Task: estimate the N12 result for rhombohedral Ba2Cd3Ag (R-3m, no. 166).
Answer: density of states within about 0.2 eV of the Fermi energy 0.868 states/eV per atom

Task: estimate the HSE06 result for stannite Cu2HgGeS4 (+0.5% biaxial strain in the (110) plane).
Answer: volume per atom 20.3 Å³/atom
Measurements on unstrained Cu2HgGeS4 (I-42m) find a volume of 19.84 Å³/atom (diffraction).